{"formula": "potassium sodium oxide (K₇NaO₄)", "sg": "Imm2", "xc": "PBEsol", "theoretical VBM–CBM gap [eV]": 0.75}
{"formula": "BaCu2HfSe4", "sg": "I222", "xc": "PBEsol", "theoretical VBM–CBM gap [eV]": 1.05}
{"formula": "intermetallic Ag₂Al", "sg": "P2₁/m", "case": "(010) surface, 8.9 Å thick film", "xc": "HISS", "theoretical VBM–CBM gap [eV]": 0.00}
{"formula": "barium zinc selenide (BaZnSe₂)", "sg": "P4₂/m", "xc": "DSH", "theoretical VBM–CBM gap [eV]": 3.59}
{"formula": "indium gallium aluminum selenide (InGa₂AlSe₆)", "sg": "C2/c", "xc": "HSE12", "theoretical VBM–CBM gap [eV]": 1.34}
{"formula": "magnesium tin arsenide (MgSn₂As₂)", "case": "(112̄0) thin film, thickness: approx. 8 Å, indexing: ordered cell, substitution: Pb for outermost Sn", "xc": "HSE06", "theoretical VBM–CBM gap [eV]": 0.39}
{"formula": "zirconium titanium niobium nitride (ZrTiNb₂N₄)", "sg": "P3m1", "case": "(112̄0) surface, 7.5 Å thick film", "xc": "HSE06", "theoretical VBM–CBM gap [eV]": 0.00}
{"formula": "InAl5As6", "sg": "C2", "case": "(100) surface, 12.2 Å film", "xc": "EV93", "theoretical VBM–CBM gap [eV]": 1.30}
{"formula": "hafnium palladium silicide (HfPd₂Si₂)", "sg": "I4/mmm", "case": "(100) surface, 7.8 Å thick film", "xc": "WC", "theoretical VBM–CBM gap [eV]": 0.00}
{"formula": "VMo3Ru12", "sg": "Imm2", "xc": "HSE06", "theoretical VBM–CBM gap [eV]": 0.00}
{"formula": "intermetallic LaRhAgGa₂", "sg": "P4/nmm", "xc": "HSE06", "theoretical VBM–CBM gap [eV]": 0.00}
{"formula": "strontium indium tin oxide (SrIn₂SnO₆)", "sg": "R3̄", "xc": "HSE06", "theoretical VBM–CBM gap [eV]": 3.94}
{"formula": "palladium nickel boride (PdNi₂B)", "sg": "Cmcm", "case": "(001) surface, 13.3 Å thick film", "xc": "EV93", "theoretical VBM–CBM gap [eV]": 0.00}
{"formula": "RbSbF₃Br", "sg": "P1̄", "xc": "PBEsol", "theoretical VBM–CBM gap [eV]": 3.67}
{"formula": "intermetallic Hf₄Rh₃Zn", "sg": "I4/mmm", "case": "(100) surface, 4.6 Å thick film", "xc": "HSE06", "theoretical VBM–CBM gap [eV]": 0.00}
{"formula": "intermetallic Ir₃Rh", "sg": "Pm3̄m", "case": "(111) surface, 4.4 Å thick film", "xc": "LDA", "theoretical VBM–CBM gap [eV]": 0.00}
{"formula": "Co₅BSi₂", "sg": "I4/mcm", "case": "(101) surface, 5.8 Å thick film", "xc": "r2SCAN", "theoretical VBM–CBM gap [eV]": 0.00}
{"formula": "vanadium sulfide (V₃S₄)", "sg": "C2/m", "xc": "BLYP", "theoretical VBM–CBM gap [eV]": 0.00}
{"formula": "MoSSe", "sg": "R3m", "measured": "MoSSe (P3m1): optical gap 1.78 eV (film, 1 layer, 0 K, photoluminescence of the neutral exciton)", "xc": "MS1", "theoretical VBM–CBM gap [eV]": 0.97}
{"formula": "nickel gold copper nitride (Ni₂AuCuN)", "sg": "P4/mmm", "xc": "PBEsol+DMFT", "theoretical VBM–CBM gap [eV]": 0.00}
{"formula": "Cd₂MgSSe₂", "sg": "Cmc2₁", "case": "(010) surface, 3.6 Å thick film", "xc": "TASK", "theoretical VBM–CBM gap [eV]": 3.79}
{"formula": "intermetallic RhPt₅", "sg": "Cmmm", "case": "(100) surface, 9.7 Å thick film", "xc": "HSE12", "theoretical VBM–CBM gap [eV]": 0.00}
{"formula": "ScHI₂", "sg": "Cmcm", "xc": "B3LYP", "theoretical VBM–CBM gap [eV]": 3.36}
{"formula": "MgSi₂O₅", "sg": "Cmcm", "case": "(001) surface, 9.6 Å thick film", "xc": "HSE06", "theoretical VBM–CBM gap [eV]": 5.19}